Computed values

Crystal	Symmetry	Case	Functional	Result	lab value
MoAl5	P6322	Li substituting for Al (site 2 of 3), 2.5% Li	r2SCAN+D3(BJ)	N(E) within ~0.4 eV of E_F 0.204 states/eV per atom	-
(001) Bi₂CaO₄ surface	C2/m, monoclinic	12.2 Å thick film	vdW-DF-C09	E_vac − E_CBM 3.8 eV	-
Fr2HgF2Cl2	I4/mmm	-	DFT (r2SCAN)	directionally averaged hole effective mass (harmonic mean) 2.114 m_0	-
ZrMnIr	C2/m	Re substituting for Mn, 1 in 12	HSEsol	N(E) within ~0.4 eV of E_F 0.598 states/eV per atom; spin polarization near the Fermi level -1.06 %; total magnetic moment per cell 2.79 Bohr magnetons; maximum local spin moment 3.662 Bohr magnetons	-
Sn₂Ag₂SiGeSe₈	C2, monoclinic	-	hybrid DFT (HSE06)	volume 30 Å3/atom	-
(100) MgBa₂B₂S₆ surface	C2/m, monoclinic	5.0 Å thick film	hybrid DFT (HSE06)	computed minimum direct energy gap 3.180 eV	-
scheelite-type VLuO₄	-	substitutional selenium impurity at the oxygen site, 12.5% Se substitution	DFT (r2SCAN)	computed widest gap in the density of states around E_F 1.436 eV; computed energy gap between occupied and unoccupied states 1.436 eV	undoped VLuO4 (I41/amd): band gap 3.79 eV (normal-incidence reflectance maximum)
Ga₄ZnMg₃	P1̄, triclinic	neutral interstitial oxygen atom, 32-atom supercell, referenced to the pure elements	DFT (r2SCAN)	formation energy E_f -4.2 eV	-
Na3Ba3Sb2Bi	P-62m	-	hybrid DFT (HSE06)	volume 36 Å3/atom	-
Ni₃CoGeSi₃	Pmm2, orthorhombic	substitutional silver impurity at the nickel site (10-fold site), sublattice concentration 1/12	BEEF-vdW	N(E) within ~0.4 eV of E_F 0.241 states/eV per atom	-
NbW3CN3	P-6m2	Sb substituting for W, 1 in 9	DFT (r2SCAN)	N(E) within ~0.4 eV of E_F 0.332 states/eV per atom	-
(100) Ir₄Ru surface	I4/m, tetragonal	6.0 Å thick film	DFT (r2SCAN)	work function 5.1 eV	-